Relaxed structures from a DFT study of Mn on Si's site in SiC (F-43m)

They can include metastable forms and reference structures, such as a clean host or a free molecule. Learned potentials proposed many of the starting structures, and made any amorphous part.

A periodic cell (C72MnSi71, charge -2, atomic moments summing to 4.1 μB), relaxed in r2SCAN:
144
Lattice="-8.7134 -6.535 6.535 -8.7134 -6.535 -6.535 8.7134 -6.535 6.535" pbc="T T T"
Si -6.541 -6.516 -4.362
C -7.624 -7.625 -3.267
C -5.427 -5.447 -3.248
Si -10.893 -8.717 -2.181
Si -6.54 -8.709 -2.184
Si -8.713 -6.535 -2.187
Si -4.352 -6.532 -2.172
C -11.983 -9.803 -1.088
C -7.621 -9.807 -1.088
C -3.286 -9.783 -1.089
C -9.8 -7.628 -1.09
C -5.453 -7.619 -1.087
C -3.26 -5.448 -1.084
Si -10.897 -10.893 0
Si -6.529 -10.893 -0.001
Si -2.173 -10.896 -0.02
Si -8.713 -8.717 0
Si -4.361 -8.707 -0.003
Si 0 -8.723 0
Si -6.543 -6.535 0
Si -2.17 -6.536 0
Si -4.361 -4.364 0.003
Si 0 -4.348 0
Si -2.173 -2.174 0.02
Mn 0 0.001 0
C -11.985 -11.981 1.09
C -7.622 -11.987 1.083
C -3.267 -11.981 1.09
C -9.805 -9.807 1.087
C -5.444 -9.803 1.088
C -1.089 -9.803 1.089
C -7.627 -7.628 1.089
C -3.26 -7.623 1.084
C 1.086 -7.625 1.092
C -5.453 -5.452 1.087
C -1.086 -5.446 1.092
C -3.286 -3.288 1.088
C 1.09 -3.268 1.09
C 1.182 -11.889 1.182
C -1.181 -1.182 1.182
Si -10.897 -13.07 2.177
Si -6.529 -13.071 2.177
Si -2.172 -13.09 2.173
Si -13.073 -10.888 2.182
Si -8.711 -10.899 2.171
Si -4.35 -10.897 2.174
Si 0.019 -10.898 2.173
Si -10.887 -8.709 2.184
Si -6.534 -8.717 2.181
Si -2.173 -8.719 2.173
Si 2.18 -8.716 2.182
Si -8.713 -6.536 2.187
Si -4.352 -6.539 2.172
Si 0 -6.535 2.181
Si -2.18 -4.355 2.182
Si 2.174 -4.352 2.173
Si -0.019 -2.173 2.173
C -7.628 -9.823 3.248
C -5.428 -7.624 3.247
C -11.983 -14.159 3.267
C -7.621 -14.158 3.264
C -3.286 -14.159 3.287
C -9.805 -11.983 3.264
C -5.444 -11.982 3.267
C -1.089 -11.981 3.268
C -11.977 -9.801 3.269
C -3.264 -9.805 3.266
C 1.085 -9.783 3.287
C -9.802 -7.625 3.267
C -1.092 -7.622 3.27
C 3.27 -7.624 3.268
C -3.27 -5.447 3.268
C 1.092 -5.449 3.27
C -1.085 -3.288 3.287
C 3.264 -3.266 3.266
Si -10.893 -15.251 4.353
Si -6.54 -15.254 4.362
Si -8.713 -13.071 4.354
Si -4.361 -13.074 4.363
Si -10.887 -10.887 4.362
Si -6.534 -10.89 4.353
Si -2.173 -10.897 4.351
Si 2.18 -10.889 4.354
Si -8.694 -8.708 4.362
Si -4.36 -8.718 4.352
Si 0.002 -8.707 4.363
Si 4.363 -8.709 4.361
Si -6.541 -6.555 4.362
Si -2.184 -6.536 4.357
Si 2.184 -6.535 4.358
Si -4.363 -4.362 4.361
Si -0.002 -4.364 4.363
Si 4.36 -4.353 4.352
C -7.624 -16.338 5.445
C -9.8 -14.161 5.442
C -7.627 -11.98 5.442
C -3.26 -11.987 5.447
C 1.086 -11.978 5.445
C -9.803 -9.804 5.445
C -5.428 -9.823 5.446
C -1.092 -9.799 5.448
C 3.269 -9.803 5.446
C -7.532 -7.717 5.353
C -3.271 -7.626 5.445
C 5.447 -7.626 5.445
C -5.446 -5.446 5.445
C 3.271 -5.445 5.445
C -5.453 -14.158 5.451
C 1.091 -7.619 5.451
C -1.091 -5.452 5.451
Si -4.352 -15.242 6.538
Si -6.543 -13.07 6.535
Si -2.171 -13.071 6.535
Si -4.352 -10.899 6.531
Si 0 -10.889 6.535
Si -6.54 -8.709 6.515
Si -2.184 -8.713 6.534
Si 2.184 -8.713 6.535
Si -4.368 -6.536 6.535
Si 0 -6.535 6.535
Si 4.368 -6.535 6.535
Si -6.54 -17.432 6.555
C -5.427 -16.318 7.623
C -3.26 -14.154 7.622
C -5.453 -11.983 7.618
C -1.086 -11.978 7.624
C -3.269 -9.803 7.623
C 1.092 -9.799 7.622
C -5.446 -7.626 7.625
C -1.091 -7.619 7.618
C 3.272 -7.626 7.625
Si -4.361 -13.067 8.707
Si -2.18 -10.889 8.716
Si 2.173 -10.897 8.718
Si -4.363 -8.71 8.709
Si -0.002 -8.707 8.707
Si 4.36 -8.718 8.717
C -3.286 -11.982 9.783
C 1.089 -11.982 9.801
C -1.085 -9.783 9.783
C 3.264 -9.805 9.804
Si -2.173 -13.051 10.897
Si -0.019 -10.898 10.897
C -1.181 -11.888 11.887

A periodic cell (C72MnSi71, atomic moments summing to 2.8 μB), relaxed in r2SCAN:
144
Lattice="-8.7134 -6.535 6.535 -8.7134 -6.535 -6.535 8.7134 -6.535 6.535" pbc="T T T"
C -9.831 -7.646 -5.36
Si -8.71 -8.715 -4.329
Si -6.535 -6.546 -4.331
C -9.803 -9.813 -3.252
C -5.447 -9.802 -3.266
C -5.438 -5.447 -3.255
C -7.622 -7.628 -3.244
Si -8.714 -10.897 -2.171
Si -10.896 -8.715 -2.172
Si -6.532 -8.718 -2.167
Si -4.349 -6.537 -2.172
C -11.987 -9.807 -1.088
C -7.622 -9.808 -1.084
C -3.261 -9.809 -1.093
C -9.805 -7.625 -1.084
C -5.439 -7.628 -1.085
C -3.261 -5.444 -1.087
Si -10.895 -10.895 -0.002
Si -6.533 -10.896 0.001
Si -2.167 -10.904 0.005
Si -8.714 -8.717 0
Si -4.349 -8.717 0.001
Si 0 -8.719 -0.001
Si -6.53 -6.535 -0.001
Si -2.172 -6.536 -0.001
Si -4.35 -4.353 -0.002
Si 0 -4.351 0
Si -2.168 -2.167 0
Mn -0.002 -0.007 -0.001
C -14.167 -14.156 1.093
C -11.985 -11.983 1.089
C -7.623 -11.985 1.086
C -3.261 -11.986 1.094
C -9.805 -9.808 1.085
C -5.44 -9.807 1.087
C -1.086 -9.809 1.093
C -7.622 -7.626 1.084
C -3.26 -7.626 1.085
C 1.085 -7.627 1.089
C -5.438 -5.444 1.084
C -1.087 -5.444 1.089
C -3.262 -3.264 1.093
C 1.083 -3.259 1.093
C 1.106 -11.96 1.159
Si -13.073 -15.248 2.179
Si -4.356 -15.244 2.183
Si -10.893 -13.07 2.177
Si -6.534 -13.07 2.177
Si -2.182 -13.066 2.207
Si -13.072 -10.896 2.18
Si -8.714 -10.898 2.171
Si -4.354 -10.895 2.179
Si -0.011 -10.89 2.204
Si -10.897 -8.718 2.167
Si -6.531 -8.716 2.171
Si -2.176 -8.714 2.179
Si 2.173 -8.715 2.181
Si -8.713 -6.535 2.165
Si -4.348 -6.535 2.17
Si 0 -6.535 2.179
Si -2.174 -4.356 2.183
Si 2.175 -4.354 2.179
C -9.806 -7.628 3.243
C -5.433 -7.624 3.248
C -11.981 -14.16 3.267
C -7.624 -14.159 3.264
C -3.281 -14.158 3.285
C -9.803 -11.982 3.266
C -5.447 -11.981 3.268
C -1.094 -11.977 3.291
C -11.981 -9.803 3.265
C -7.624 -9.812 3.252
C -3.267 -9.803 3.268
C 1.088 -9.794 3.281
C -1.09 -7.623 3.268
C 3.267 -7.625 3.266
C -3.267 -5.446 3.266
C 1.088 -5.445 3.269
Si -8.719 -8.715 4.329
Si -6.532 -6.53 4.326
Si -10.886 -15.251 4.352
Si -6.538 -15.249 4.355
Si -8.713 -13.071 4.355
Si -4.366 -13.07 4.364
Si -0.001 -13.07 4.369
Si -10.889 -10.89 4.356
Si -6.54 -10.892 4.352
Si -2.184 -10.888 4.367
Si 2.18 -10.889 4.362
Si -4.358 -8.709 4.351
Si -0.002 -8.707 4.363
Si 4.359 -8.712 4.355
Si -2.18 -6.535 4.357
Si 2.179 -6.534 4.356
Si -4.359 -4.359 4.355
Si 4.358 -4.361 4.353
C -7.628 -16.344 5.439
C -9.8 -14.163 5.444
C -5.455 -14.16 5.448
C -7.627 -11.979 5.445
C 1.092 -11.979 5.45
C -9.798 -9.795 5.442
C -5.452 -9.798 5.441
C -1.092 -9.797 5.449
C 3.273 -9.799 5.447
C -7.596 -7.643 5.362
C -3.273 -7.622 5.446
C 1.09 -7.62 5.447
C 5.453 -7.621 5.441
C -5.453 -5.45 5.439
C -1.091 -5.45 5.448
C 3.272 -5.448 5.446
C -3.276 -11.978 5.45
Si -6.547 -17.438 6.527
Si -4.365 -15.252 6.532
Si -6.542 -13.07 6.535
Si -2.185 -13.07 6.534
Si -4.364 -10.888 6.536
Si -0.001 -10.888 6.533
Si -6.546 -8.703 6.536
Si -2.181 -8.709 6.535
Si 2.181 -8.709 6.533
Si -4.363 -6.534 6.534
Si -0.001 -6.535 6.534
Si 4.363 -6.535 6.535
C -5.453 -16.344 7.626
C -3.275 -14.162 7.619
C -5.454 -11.979 7.622
C -1.092 -11.979 7.618
C -3.273 -9.798 7.622
C 1.091 -9.798 7.618
C -1.09 -7.62 7.621
C 3.271 -7.622 7.623
Si -4.365 -13.072 8.706
Si -2.181 -10.89 8.706
Si 2.183 -10.888 8.701
Si 0.001 -8.707 8.704
C -3.276 -11.981 9.789
C 1.094 -11.978 9.777
C -1.088 -9.794 9.786
C 3.266 -9.803 9.8
Si -2.179 -13.08 10.865
Si 0.009 -10.891 10.863
C -1.105 -11.958 11.906

A periodic cell (C36MnSi35, charge +1, net moment 2 μB), relaxed in HSE06:
72
Lattice="0 -4.3567 8.7134 8.7134 0 4.3567 -4.3567 8.7134 0" pbc="T T T"
C 1.11 1.106 1.107
C -1.091 3.269 1.091
Si 2.193 -0.021 2.192
Si -0.018 2.19 2.19
Si -2.178 4.356 2.186
Si 0.002 6.527 2.176
C 1.091 -1.091 3.271
C -1.095 1.094 3.27
C 3.269 1.087 3.268
C 1.091 3.267 3.268
C -1.089 5.446 3.267
C 3.265 5.44 3.263
C 1.086 7.619 3.265
Si 2.167 6.521 4.335
Si 0.001 0.005 4.357
Si 4.357 -0.002 4.36
Si 2.179 2.179 4.357
Si 6.521 2.191 4.378
Si 0 4.358 4.353
Si 4.354 4.357 4.36
Si -2.172 6.536 4.358
C 3.268 -1.09 5.446
C 1.089 1.091 5.442
C 5.441 1.093 5.449
C -1.09 3.267 5.444
C 3.267 3.269 5.444
C -3.267 5.449 5.443
C 1.093 5.449 5.446
C 5.448 5.442 5.45
C 3.258 7.613 5.458
Si 0.02 -2.162 6.522
Si 4.362 -2.173 6.532
Si 2.183 0.009 6.531
Si 6.522 0.021 6.547
Si 0.002 2.181 6.533
Si 4.35 2.183 6.538
Si -2.168 4.377 6.522
Si 2.181 4.358 6.533
Si 4.378 6.522 6.549
C 1.093 -1.084 7.619
C 5.446 -1.09 7.626
C -1.086 1.089 7.624
C 3.268 1.089 7.623
C -3.256 3.255 7.614
C 1.089 3.269 7.621
C 5.446 3.266 7.625
C -1.086 5.449 7.619
C 3.267 5.446 7.627
Mn 0.001 -4.351 8.714
Si 2.191 -2.165 8.693
Si 6.537 -2.177 8.715
Si 0.004 -0.001 8.716
Si 4.353 0.003 8.713
Si -2.166 2.164 8.734
Si 2.176 2.176 8.706
Si 6.53 2.183 8.719
Si 0.001 4.354 8.708
Si 4.36 4.353 8.713
C 5.444 -3.268 9.801
C 3.272 -1.092 9.804
C 7.623 -1.085 9.802
C 1.092 1.087 9.8
C 5.446 1.089 9.808
C -1.086 3.263 9.803
C 3.264 3.265 9.799
Si 4.359 -2.181 10.895
Si 2.175 -0.007 10.886
Si 6.536 0.001 10.898
Si 4.335 2.164 10.878
Si 2.165 4.336 10.879
C 7.609 -3.254 11.965
C 5.445 -1.088 11.982

A periodic cell (C36MnSi35, net moment 3 μB), relaxed in HSE06:
72
Lattice="0 -4.3567 8.7134 8.7134 0 4.3567 -4.3567 8.7134 0" pbc="T T T"
C -1.086 3.267 1.091
C 1.114 1.121 1.15
Si 2.183 -0.014 2.198
Si -0.016 2.179 2.201
Si -2.178 4.36 2.178
Si 2.179 4.359 2.18
Si 0.004 6.537 2.177
C 1.091 -1.092 3.282
C -1.099 1.094 3.286
C 3.275 1.089 3.272
C 1.094 3.273 3.27
C -1.082 5.446 3.263
C 3.272 5.448 3.269
C 1.096 7.625 3.267
Si 0.002 0.007 4.36
Si 4.363 0 4.359
Si -2.182 2.184 4.367
Si 2.18 2.18 4.357
Si 6.54 2.171 4.369
Si 0.01 4.36 4.352
Si 4.361 4.359 4.358
Si -2.167 6.537 4.354
Si 2.187 6.543 4.362
Mn 4.354 8.702 4.36
C 3.274 -1.089 5.447
C 1.091 1.093 5.448
C -1.075 3.275 5.429
C 3.27 3.269 5.444
C -3.26 5.447 5.425
C 1.096 5.45 5.445
C 5.443 5.452 5.45
C 5.446 1.085 5.453
C 3.223 7.601 5.537
Si 0.017 -2.172 6.509
Si 4.362 -2.175 6.537
Si 2.18 0 6.532
Si -0.003 2.183 6.53
Si 4.356 2.179 6.535
Si -2.168 4.364 6.508
Si 2.182 4.358 6.535
Si 6.524 0.001 6.564
Si 4.356 6.532 6.558
C -3.226 3.254 7.541
C 1.088 -1.09 7.62
C 5.428 -1.089 7.641
C -1.092 1.092 7.623
C 3.266 1.086 7.621
C 1.086 3.268 7.62
C 5.447 3.266 7.622
C -1.087 5.442 7.615
C 3.265 5.435 7.637
Si 2.175 -2.187 8.699
Si 6.533 -2.176 8.715
Si -0.001 0.001 8.711
Si 4.343 -0.007 8.718
Si -2.186 2.187 8.712
Si 2.173 2.175 8.704
Si -0.004 4.356 8.709
Si 4.358 4.351 8.712
C 5.439 -3.269 9.799
C 3.258 -1.095 9.805
C 7.623 -1.079 9.796
C 1.089 1.088 9.801
C 5.437 1.079 9.799
C -1.092 3.267 9.802
C 3.264 3.257 9.789
Si 4.357 -2.178 10.892
Si 6.533 0.002 10.892
Si 4.353 2.175 10.876
Si 2.178 4.344 10.873
C 7.607 -3.232 11.913
C 5.45 -1.094 11.984

A periodic cell (C36MnSi35, charge -1, net moment 4 μB), relaxed in HSE06:
72
Lattice="0 -4.3567 8.7134 8.7134 0 4.3567 -4.3567 8.7134 0" pbc="T T T"
C 1.179 1.174 1.119
C -1.093 3.277 1.089
Si 2.184 0.004 2.163
Si 0.007 2.184 2.161
Si -2.18 4.359 2.181
Si 2.184 4.357 2.18
Si 0.001 6.535 2.182
C -1.088 1.091 3.248
C 1.087 -1.089 3.256
C 3.272 1.09 3.272
C 1.089 3.275 3.268
C -1.091 5.445 3.272
C 3.257 5.444 3.271
C 1.08 7.622 3.273
Si -0.002 0.006 4.34
Si 4.356 0.003 4.36
Si -2.173 2.175 4.352
Si 2.177 2.182 4.353
Si 6.517 2.199 4.353
Si -0.003 4.347 4.356
Si 4.347 4.368 4.358
Si -2.185 6.535 4.358
Si 2.161 6.522 4.367
C 3.265 -1.089 5.447
C 1.09 1.09 5.439
C 5.436 1.095 5.448
C -1.083 3.26 5.434
C 3.263 3.269 5.448
C 1.067 5.424 5.444
C 5.448 5.438 5.448
C -3.268 5.443 5.457
C 3.177 7.533 5.494
Si -0.009 -2.169 6.543
Si 2.179 0.004 6.534
Si 6.533 -0.012 6.517
Si 0.001 2.174 6.535
Si 4.355 2.182 6.537
Si -2.172 4.342 6.546
Si 2.175 4.359 6.538
Si 0.003 6.532 6.534
Si 4.342 6.529 6.523
C 1.102 -1.086 7.622
C 5.435 -1.087 7.628
C -1.065 1.064 7.625
C 3.267 1.094 7.628
C -3.171 3.182 7.586
C 1.092 3.263 7.627
C 5.445 3.267 7.628
C -1.079 5.444 7.62
C 3.27 5.432 7.639
Mn 0.002 -4.353 8.711
Si 2.202 -2.166 8.709
Si 6.534 -2.177 8.71
Si 0.012 -0.008 8.714
Si 4.365 0.005 8.713
Si -2.16 2.158 8.71
Si 2.182 2.182 8.726
Si 0.001 4.356 8.711
Si 4.356 4.353 8.729
C 5.439 -3.267 9.797
C 3.284 -1.067 9.8
C 7.627 -1.077 9.785
C 1.092 1.087 9.807
C 5.451 1.088 9.793
C -1.078 3.26 9.801
C 3.272 3.265 9.823
Si 4.356 -2.17 10.89
Si 6.537 0.001 10.891
Si 4.37 2.172 10.911
Si 2.174 4.369 10.91
C 7.539 -3.168 11.94
C 5.423 -1.065 11.982

A periodic cell (C36MnSi35, charge -2, net moment 5 μB), relaxed in HSE06:
72
Lattice="0 -4.3567 8.7134 8.7134 0 4.3567 -4.3567 8.7134 0" pbc="T T T"
C -1.085 3.269 1.088
C 1.194 1.19 1.193
Si 2.181 0.02 2.177
Si 0.024 2.18 2.175
Si -2.175 4.357 2.173
Si 2.186 4.364 2.186
Si 0.001 6.54 2.179
C 1.093 -1.089 3.268
C -1.084 1.097 3.259
C 3.29 1.087 3.292
C 1.095 3.29 3.282
C -1.087 5.445 3.267
C 3.262 5.453 3.273
C 1.086 7.624 3.27
Si 0 0.009 4.34
Si 6.536 2.181 4.337
Si 4.37 0.003 4.367
Si -2.17 2.174 4.355
Si 2.183 2.184 4.354
Si 0.004 4.355 4.36
Si 4.35 4.373 4.357
Si -2.183 6.535 4.355
Si 2.178 6.54 4.38
C 3.268 -1.092 5.448
C 1.094 1.09 5.442
C -1.076 3.267 5.426
C -3.268 5.443 5.442
C 1.068 5.43 5.448
C 5.447 5.444 5.449
C 5.451 1.09 5.454
C 3.268 3.271 5.452
C 3.168 7.521 5.548
Si -0.021 -2.179 6.531
Si 2.175 -0.005 6.536
Si 6.543 -0.02 6.534
Si -0.003 2.176 6.531
Si 4.362 2.179 6.535
Si -2.185 4.334 6.536
Si 2.176 4.362 6.54
Si -0.002 6.529 6.541
Si 4.338 6.536 6.536
C -3.166 3.162 7.524
C 1.097 -1.097 7.622
C 5.424 -1.087 7.634
C -1.067 1.066 7.623
C 3.264 1.091 7.622
C 1.085 3.264 7.623
C 5.45 3.265 7.626
C -1.097 5.442 7.618
C 3.27 5.424 7.648
Mn 0 -4.354 8.712
Si 2.18 -2.185 8.734
Si 6.527 -2.178 8.71
Si 0.01 -0.012 8.71
Si 4.357 -0.002 8.715
Si -2.178 2.177 8.694
Si 2.18 2.182 8.718
Si 4.355 4.346 8.726
Si -0.017 4.358 8.705
C 5.42 -3.271 9.782
C 3.278 -1.065 9.804
C 7.626 -1.07 9.775
C 1.091 1.088 9.803
C 5.445 1.075 9.777
C -1.088 3.264 9.802
C 3.266 3.259 9.81
Si 4.354 -2.171 10.892
Si 6.535 0.002 10.885
Si 4.379 2.175 10.897
Si 2.176 4.377 10.893
C 7.518 -3.162 11.875
C 5.426 -1.064 11.983

A periodic cell (C36MnSi35, charge +3), relaxed in HSE06 with forces of up to 0.13 eV/Å left:
72
Lattice="0 -4.3567 8.7134 8.7134 0 4.3567 -4.3567 8.7134 0" pbc="T T T"
Mn 0.002 0.002 0.002
C 1.04 1.048 1.036
C -1.093 3.27 1.092
Si 2.204 -0.045 2.201
Si -0.048 2.199 2.206
Si -2.183 4.355 2.196
Si 0.003 6.516 2.174
C 1.091 -1.088 3.273
C -1.098 1.093 3.28
C 3.257 1.086 3.255
C 1.088 3.254 3.261
C -1.086 5.444 3.268
C 3.266 5.431 3.26
C 1.088 7.623 3.262
Si 2.157 6.506 4.306
Si 0.004 0.005 4.368
Si 4.352 -0.002 4.354
Si 2.176 2.173 4.359
Si 6.506 2.202 4.402
Si 4.354 4.345 4.362
Si -0.003 4.355 4.351
Si -2.16 6.539 4.36
C 3.273 -1.085 5.444
C 1.084 1.092 5.446
C 5.436 1.091 5.445
C 3.265 3.265 5.44
C -3.265 5.449 5.443
C 5.445 5.439 5.447
C 1.109 5.457 5.442
C 3.324 7.675 5.399
C -1.098 3.27 5.454
Si 4.372 -2.164 6.522
Si 0.045 -2.148 6.51
Si 2.187 0.016 6.524
Si 0.002 2.183 6.537
Si 4.342 2.189 6.543
Si -2.153 4.404 6.514
Si 2.186 4.356 6.532
Si 6.508 0.048 6.559
Si 4.403 6.511 6.562
C 1.091 -1.078 7.621
C 5.458 -1.089 7.621
C -1.1 1.1 7.626
C 3.269 1.088 7.627
C 1.091 3.273 7.619
C 5.441 3.268 7.628
C -1.077 5.454 7.621
C 3.269 5.459 7.615
C -3.316 3.317 7.681
Si 2.203 -2.151 8.665
Si 6.544 -2.176 8.717
Si -0.002 0.004 8.717
Si 4.349 0.001 8.71
Si 2.168 2.173 8.699
Si 6.519 2.19 8.728
Si 0.012 4.355 8.708
Si 4.36 4.36 8.709
Si -2.154 2.151 8.76
C 5.459 -3.266 9.81
C 3.266 -1.105 9.804
C 7.623 -1.093 9.816
C 1.09 1.084 9.797
C 5.446 1.096 9.824
C -1.083 3.267 9.8
C 3.265 3.269 9.795
Si 4.36 -2.188 10.893
Si 2.167 -0.017 10.879
Si 6.535 -0.001 10.904
Si 4.306 2.151 10.864
Si 2.154 4.312 10.862
C 7.682 -3.317 12.034
C 5.452 -1.104 11.981

A periodic cell (C36MnSi35, charge -3, net moment 2 μB), relaxed in HSE06:
72
Lattice="0 -4.3567 8.7134 8.7134 0 4.3567 -4.3567 8.7134 0" pbc="T T T"
C -1.088 3.267 1.095
C 1.183 1.183 1.175
Si 2.175 0.015 2.168
Si 0.029 2.18 2.178
Si -2.184 4.359 2.174
Si 2.185 4.36 2.182
Si -0.004 6.537 2.175
C 1.092 -1.087 3.268
C -1.085 1.092 3.264
C 3.286 1.087 3.285
C 1.096 3.288 3.281
C -1.092 5.445 3.266
C 3.263 5.454 3.266
C 1.075 7.618 3.266
Si 0.004 0.001 4.351
Si 4.365 0.002 4.366
Si -2.174 2.178 4.356
Si 2.181 2.182 4.352
Si 6.527 2.181 4.357
Si 0.005 4.355 4.356
Si 4.355 4.372 4.355
Si -2.188 6.536 4.355
Si 2.165 6.54 4.363
C 3.269 -1.093 5.448
C 1.094 1.088 5.441
C -1.071 3.267 5.427
C 3.267 3.274 5.449
C -3.266 5.442 5.443
C 1.073 5.434 5.444
C 5.445 5.448 5.445
C 5.439 1.095 5.457
C 3.164 7.571 5.498
Si 2.174 -0.004 6.537
Si 6.528 -0.004 6.536
Si 0.001 2.175 6.533
Si 4.356 2.184 6.538
Si -2.182 4.34 6.54
Si 2.173 4.363 6.536
Si 0.004 6.531 6.541
Si 4.351 6.559 6.516
Si 0 -2.198 6.556
C -3.178 3.179 7.526
C 1.099 -1.097 7.625
C 5.432 -1.088 7.634
C -1.07 1.07 7.628
C 3.265 1.089 7.624
C 1.089 3.263 7.622
C 5.446 3.268 7.628
C -1.087 5.442 7.62
C 3.269 5.444 7.627
Si 2.178 -2.188 8.729
Si 6.53 -2.176 8.713
Si 0.011 -0.012 8.712
Si 4.363 0 8.716
Si -2.186 2.187 8.694
Si 2.174 2.176 8.714
Mn -4.345 4.352 8.716
Si -0.006 4.357 8.707
Si 4.356 4.357 8.72
C 5.433 -3.27 9.791
C 3.284 -1.069 9.802
C 7.628 -1.089 9.799
C 1.089 1.084 9.804
C 5.449 1.076 9.781
C -1.084 3.264 9.799
C 3.263 3.262 9.802
Si 4.358 -2.171 10.893
Si 6.535 0.003 10.892
Si 4.381 2.179 10.89
Si 2.165 4.359 10.897
C 7.536 -3.221 11.936
C 5.435 -1.072 11.985

A periodic cell (C36MnSi35, charge +3, net moment 2 μB), relaxed in HSE06 with forces of up to 0.15 eV/Å left:
72
Lattice="0 -4.3567 8.7134 8.7134 0 4.3567 -4.3567 8.7134 0" pbc="T T T"
C 1.102 1.103 1.101
C -1.09 3.274 1.095
Si 2.197 -0.019 2.192
Si -0.02 2.18 2.189
Si -2.179 4.347 2.183
Si 2.176 4.34 2.175
Si 0.002 6.522 2.177
C 1.103 -1.083 3.277
C -1.089 1.098 3.279
C 3.272 1.099 3.269
C 1.087 3.27 3.266
C 3.259 5.442 3.26
C -1.083 5.45 3.271
C 1.084 7.629 3.261
Si 2.17 6.523 4.331
Si 0.002 -0.009 4.357
Si 4.361 -0.003 4.356
Si 2.185 2.173 4.359
Si 6.523 2.183 4.377
Si 0.002 4.345 4.356
Si 4.356 4.354 4.359
Si -2.169 6.528 4.358
C 3.275 -1.077 5.448
C 1.093 1.101 5.446
C -1.09 3.274 5.449
C 3.268 3.282 5.447
C -3.261 5.453 5.443
C 1.095 5.461 5.442
C 5.444 1.1 5.454
C 5.452 5.448 5.454
C 3.261 7.615 5.457
Si 0.019 -2.173 6.522
Si 2.181 -0.007 6.532
Si 6.529 0.018 6.541
Si -0.002 2.167 6.535
Si 4.352 2.175 6.538
Si -2.171 4.37 6.528
Si 2.182 4.353 6.535
Si 0.007 6.532 6.531
Si 4.382 6.525 6.55
C 1.092 -1.081 7.619
C 5.451 -1.078 7.622
C -1.09 1.097 7.627
C 3.265 1.1 7.623
C -3.259 3.254 7.613
C 1.085 3.281 7.618
C 5.449 3.275 7.632
C -1.083 5.457 7.614
C 3.269 5.46 7.627
Si 2.189 -2.178 8.691
Si 6.531 -2.182 8.713
Si -0.001 -0.013 8.714
Si 4.352 -0.01 8.71
Si -2.169 2.165 8.737
Si 2.169 2.167 8.708
Si 6.529 2.17 8.719
Si 4.353 4.348 8.715
Mn -4.355 4.357 8.71
Si -0.003 4.352 8.711
C 5.442 -3.257 9.798
C 3.263 -1.086 9.797
C 7.628 -1.082 9.808
C 1.084 1.091 9.798
C 5.444 1.096 9.809
C -1.083 3.272 9.806
C 3.257 3.269 9.793
Si 4.357 -2.184 10.892
Si 6.53 -0.008 10.894
Si 4.327 2.16 10.877
Si 2.161 4.337 10.875
C 7.611 -3.254 11.967
C 5.448 -1.084 11.984

A periodic cell (C36MnSi35, charge -3, net moment 4 μB), relaxed in HSE06 with forces of up to 0.17 eV/Å left:
72
Lattice="0 -4.3567 8.7134 8.7134 0 4.3567 -4.3567 8.7134 0" pbc="T T T"
C -1.085 3.27 1.091
C 1.202 1.189 1.194
Si 2.182 0.016 2.176
Si 0.025 2.174 2.172
Si -2.176 4.357 2.175
Si 2.186 4.361 2.185
Si -0.001 6.54 2.179
C 1.092 -1.089 3.271
C -1.083 1.095 3.263
C 3.289 1.087 3.289
C 1.093 3.287 3.278
C -1.087 5.443 3.269
C 3.259 5.452 3.271
C 1.081 7.624 3.271
Si -0.001 0.007 4.345
Si 6.537 2.181 4.337
Si 4.367 0.004 4.367
Si -2.171 2.174 4.356
Si 2.184 2.184 4.352
Si 0.004 4.351 4.359
Si 4.35 4.375 4.355
Si -2.182 6.534 4.357
Si 2.178 6.545 4.379
C 3.27 -1.094 5.449
C 1.094 1.09 5.442
C -1.077 3.267 5.427
C 3.267 3.272 5.449
C -3.27 5.442 5.442
C 1.07 5.429 5.443
C 5.446 5.443 5.45
C 5.449 1.091 5.453
C 3.162 7.523 5.548
Si -0.021 -2.182 6.537
Si 2.177 -0.005 6.536
Si 6.542 -0.017 6.533
Si -0.004 2.175 6.532
Si 4.361 2.179 6.534
Si -2.183 4.337 6.539
Si 2.175 4.361 6.538
Si 0.003 6.529 6.54
Si 4.338 6.541 6.532
C -3.161 3.163 7.522
C 1.1 -1.097 7.623
C 5.427 -1.084 7.635
C -1.068 1.067 7.627
C 3.267 1.09 7.623
C 1.088 3.262 7.621
C 5.448 3.265 7.627
C -1.09 5.442 7.617
C 3.27 5.428 7.642
Mn 0.001 -4.351 8.712
Si 2.182 -2.188 8.732
Si 6.528 -2.176 8.711
Si 0.01 -0.013 8.709
Si 4.36 0 8.717
Si -2.18 2.18 8.694
Si 2.179 2.18 8.716
Si 4.351 4.349 8.724
Si -0.012 4.358 8.704
C 5.422 -3.271 9.782
C 3.279 -1.066 9.801
C 7.626 -1.072 9.782
C 1.091 1.086 9.804
C 5.443 1.08 9.782
C -1.083 3.264 9.8
C 3.265 3.259 9.808
Si 4.355 -2.17 10.892
Si 6.534 0.005 10.888
Si 4.376 2.181 10.903
Si 2.173 4.376 10.896
C 7.511 -3.162 11.874
C 5.428 -1.064 11.985
